The (001) surface plane of rock-salt indium nitride (9.3 Å thin film) was studied in GGA-PBEsol (remark: doubtful), where its work function Φ equals 4.32 eV.
The (110) surface of TaVRu2 in P4/mmm (6.2 Å film) was studied in GGA-PBEsol, where its work function Φ equals 4.77 eV.
Within PBE+D3(BJ), a two-dimensional structure of 1T'-molybdenum ditelluride (2-layer) is found to have a work function Φ of 4.44 eV. Experimentally, MoTe2 (1T' (monoclinic), P21/m) has a work function of 4.5 eV (film, UPS).
Within GGA-PBEsol, the (010) surface plane of TaNbP4 in Cm, monoclinic (4.9 Å thin film) is found to have a work function Φ of 4.43 eV.
Within r²SCAN, the (11-20) surface plane of CdNiSe2 in R3m, rhombohedral (4.1 Å thin film) (remark: doubtful) is found to have a work function Φ of 5.45 eV.
Within LDA, a (111) thin film of Ag3In (thickness: approx. 10 Å) is found to have a work function Φ of 4.71 eV.
A two-dimensional structure of ZrSnSe4 in P2/m, monoclinic (1 monolayer) was studied in r²SCAN, where its work function Φ equals 6.09 eV.
A (11-20) thin film of titanium monoxide (approx. thickness 8 Å, Co instead of the outermost Ti) was studied in rVV10, where its work function Φ equals 4.61 eV.
The (11-20) surface plane of TiIn in P-6m2, hexagonal (9.3 Å thin film) was studied in GGA-PBEsol, where its work function Φ equals 3.82 eV.
Within GGA-PBE, the (100) surface plane of MgIn3 in I4/mmm, tetragonal (4.6 Å thin film) is found to have a work function Φ of 3.95 eV.
Within r²SCAN, the (001) surface plane of B20 iron monosilicide (8.9 Å thin film) (remark: doubtful) is found to have a work function Φ of 4.60 eV.
Within r²SCAN, the (100) surface plane of PtNiSi2 in Pmn21, orthorhombic (10.6 Å thin film) is found to have a work function Φ of 4.96 eV.
A (100) film of VO2 (about 11 Å thick) was studied in vdW-DF-cx, where its work function Φ equals 5.86 eV.
The (100) surface plane of TaW in C2/m, monoclinic (16.0 Å thin film) was studied in r²SCAN, where its work function Φ equals 4.03 eV.
Within revPBE, the (11-20) surface of layered LiMoO2 in R-3m (4.1 Å film) is found to have a work function Φ of 2.66 eV.
Within r²SCAN+rVV10, a (010) thin film of iron ditelluride (thickness: approx. 9 Å) (remark: doubtful) is found to have a work function Φ of 4.64 eV.